First-principles data

According to r2SCANh, Cd$_{3}$HgZn$_{2}$Te$_{6}$ (#156) has a theoretical widest gap near the Fermi level of 1.261 eV and a theoretical gap between filled and empty levels of 1.261 eV.

At the HSE06 level, Zn substituting for Mg in MgPb2SnS4 (P-1) (1 in 4) (remark: doubtful: the cells may differ in a second way, such as a distortion that only some of them made, so their differences needn't come from the stated change) shows a theoretical widest gap near the Fermi level of 1.704 eV and a theoretical gap between filled and empty levels of 1.704 eV.

As measured, undoped ScNbO4 (monoclinic wolframite-type, P2/c) has a band gap of 4.8 eV (powder, UV-vis diffuse reflectance). According to PBEsol, a lead substitutional on niobium in wolframite-type scandium niobate (1-in-4 replacement) has a theoretical widest gap near the Fermi level of 2.677 eV and a theoretical gap between filled and empty levels of 0.000 eV.

When undoped CuInSe2 (I-42d) is measured, the band gap is 1.03 eV. At the HSE06 level, a tungsten substitutional on copper in chalcopyrite copper indium diselenide (W doping level: 10%) shows a theoretical widest gap near the Fermi level of 0.661 eV and a theoretical gap between filled and empty levels of 0.000 eV.

According to DD-RSH-CAM, a neutral missing tellurium atom (site 2 of 5) in ordered ZnSe$_{0.125}$Te$_{0.875}$ (#8) (simulation box of 32 atoms) has a theoretical widest gap near the Fermi level of 2.042 eV and a theoretical gap between filled and empty levels of 2.042 eV.

According to PBEsol, a neutral missing oxygen atom (site 3 of 4) in CSiO$_{4}$ (#4) (simulation box of 24 atoms) has a theoretical widest gap near the Fermi level of 5.336 eV and a theoretical gap between filled and empty levels of 5.336 eV.

At the HSE06+D3(BJ) level, a neutral missing sulfur atom (next to 3 Ga) in In$_{3}$Ga$_{5}$Se$_{6}$S$_{2}$ (#6) (simulation box of 32 atoms) (remark: doubtful: the cell, or its vacuum, may be too small for this result) shows a theoretical widest gap near the Fermi level of 1.259 eV and a theoretical gap between filled and empty levels of 1.259 eV.

According to HSE06, Cd2ZnSeTe2 (P3m1) has a theoretical widest gap near the Fermi level of 0.992 eV and a theoretical gap between filled and empty levels of 0.992 eV.

At the M06-SX level, a neutral missing titanium atom in Fr$_{4}$TiSe$_{4}$ (#121) (simulation box of 36 atoms) (remark: doubtful: differences from other cells or methods may come from unequal k-meshes, smearings or other settings) shows a theoretical widest gap near the Fermi level of 0.682 eV and a theoretical gap between filled and empty levels of 0.645 eV.

At the LDA level, a chlorine substitutional on fluorine (4-fold site) in Tl$_{5}$F$_{3}$Br$_{2}$ (#12) (1-in-9 replacement) shows a theoretical widest gap near the Fermi level of 1.861 eV and a theoretical gap between filled and empty levels of 1.861 eV.

At the DD-r2SCANH level, CaAl2Se4 (Cccm) shows a theoretical widest gap near the Fermi level of 4.595 eV and a theoretical gap between filled and empty levels of 4.595 eV.

In the lab, Ge0.6Si0.4 (alloy, amorphous) shows an optical gap of 1.53 eV (film, hydrogenated (about 10 at.% H), E04 gap (absorption 10^4 cm-1), photothermal deflection spectroscopy). According to HSE06, an indium substitutional on germanium (site 1 of 3) in ordered Ge$_{0.6}$Si$_{0.4}$ (#15) (1-in-18 replacement) has a theoretical widest gap near the Fermi level of 0.777 eV and a theoretical gap between filled and empty levels of 0.000 eV.

At the OFR2 level, Ga5Al3Sb8 (Cm) shows a theoretical widest gap near the Fermi level of 0.560 eV and a theoretical gap between filled and empty levels of 0.560 eV.

Experimentally, undoped Sr3V2O8 (rhombohedral, R-3m) has an optical gap of 3.85 eV (fundamental absorption boundary, optical absorption). At the PBEsol level, a titanium substitutional on vanadium in palmierite-type strontium orthovanadate (1-in-4 replacement) shows a theoretical widest gap near the Fermi level of 3.284 eV and a theoretical gap between filled and empty levels of 0.000 eV.

According to DD-r2SCANH, a neutral missing indium atom (site 1 of 2) in BaIn$_{2}$Te$_{4}$ (#125) (simulation box of 28 atoms) has a theoretical widest gap near the Fermi level of 0.577 eV, a theoretical gap between filled and empty levels of 0.278 eV, a net spin moment of the cell of 1 μB and a largest spin moment on one atom of 0.218 μB.

At the HSE06 level, a neutral Ge-on-I antisite (site 1 of 2) in Sr4GeTeI2 (P2/m) (32-atom cell) shows a theoretical widest gap near the Fermi level of 0.347 eV, a theoretical gap between filled and empty levels of 0.069 eV and a largest spin moment on one atom of 0.750 μB.

At the HSE06 level, Sn$_{2}$Sb$_{2}$Te$_{5}$ (#164) shows a theoretical widest gap near the Fermi level of 0.528 eV and a theoretical gap between filled and empty levels of 0.528 eV.

According to HSE06, MgTiF$_{6}$ (magnesium hexafluorotitanate) (#148) has a theoretical widest gap near the Fermi level of 6.868 eV and a theoretical gap between filled and empty levels of 6.868 eV.

When Ca3Co2O6 (R-3c) is measured, the band gap is 1.55 eV (film, 100 nm, optical absorption). At the HSE06 level, Mg substituting for Co (site 1 of 2) in Ca3Co2O6 (R-3c) (1 in 8) (remark: doubtful) shows a theoretical widest gap near the Fermi level of 1.752 eV.

According to M06, Cs4RbCuSb2 (R-3m) has a theoretical widest gap near the Fermi level of 1.683 eV and a theoretical gap between filled and empty levels of 1.683 eV.

At the HSE06 level, a zinc substitutional on mercury (site 2 of 2) in ordered Cd$_{0.25}$Hg$_{0.75}$Te (#115) (1-in-12 replacement) shows a theoretical widest gap near the Fermi level of 0.394 eV and a theoretical gap between filled and empty levels of 0.394 eV.

In the lab, undoped ZnTe (cubic, F-43m) shows a band gap of 2.26 eV (300 K). At the DD-r2SCANH level, an indium substitutional on zinc (site 1 of 2) in ZnTe (zinc telluride) (#59) (1-in-12 replacement) shows a theoretical widest gap near the Fermi level of 1.347 eV and a theoretical gap between filled and empty levels of 0.000 eV.

According to r2SCAN, a phosphorus substitutional on carbon in Al$_{4}$CN$_{2}$O (#121) (1-in-5 replacement) (remark: doubtful) has a theoretical widest gap near the Fermi level of 1.984 eV.

At the HSE06 level, K substituting for Cs in Cs2SbOF5 (I4mm) (1 in 8) shows a theoretical widest gap near the Fermi level of 5.126 eV and a theoretical gap between filled and empty levels of 5.126 eV.

According to HISS, As substituting for N in LiBeN (P21/c) (1 in 16) has a theoretical widest gap near the Fermi level of 3.795 eV and a theoretical gap between filled and empty levels of 3.795 eV.

According to HSE06, K$_{2}$Li$_{2}$SeTe (#99) has a theoretical widest gap near the Fermi level of 3.254 eV and a theoretical gap between filled and empty levels of 3.254 eV.

According to r2SCAN+D4, Te substituting for S (next to 1 Ca and 5 Sr) in Sr3CaS4 (Cmmm) (1 in 16) has a theoretical widest gap near the Fermi level of 2.655 eV and a theoretical gap between filled and empty levels of 2.655 eV.

At the HSE06+D3(BJ) level, Sn4GeSe10 (P-3m1) shows a theoretical widest gap near the Fermi level of 0.781 eV and a theoretical gap between filled and empty levels of 0.781 eV.

At the HSE06 level, a neutral Ga-on-Al antisite (site 3 of 3) in InGa2Al3Sb6 (Pm) (48-atom cell) shows a theoretical widest gap near the Fermi level of 1.183 eV and a theoretical gap between filled and empty levels of 1.183 eV.

According to HISS, Cs$_{2}$RbOCl (#63) has a theoretical widest gap near the Fermi level of 2.952 eV and a theoretical gap between filled and empty levels of 2.952 eV.

At the HISS level, Mg substituting for Cd (site 3 of 4) in Cd4Hg3Te7 (R3m) (1 in 12) shows a theoretical widest gap near the Fermi level of 0.936 eV and a theoretical gap between filled and empty levels of 0.936 eV.

At the HSE06 level, a germanium substitutional on aluminum (site 3 of 4) in ordered Sc$_{0.5}$Al$_{0.5}$N (#6) (1-in-8 replacement) shows a theoretical widest gap near the Fermi level of 3.441 eV and a theoretical gap between filled and empty levels of 0.000 eV.